{"compound": "Mn3Ta2O8", "space_group": "#88", "method": "r2SCAN+U", "spin moment of Mn [μB]": 4.30}
{"compound": "Bi2Hg3S2Cl8", "space_group": "#12", "experiment": "volume = 26.40 Å³/atom (293 K, diffraction)", "method": "BEEF-vdW", "volume [Å³ per atom]": 29.4}